First-principles data

We ran DFT-PBEsol on C$_2$SiTa [P6$_3$mc] (at 5 GPa) and found that its volume is 11.9 Å³ per atom.
We ran DFT-r2SCAN on B1 NZr and found that its volume is 12.0 Å³ per atom. Experiment gives it a volume of 11.99 Å³/atom (diffraction).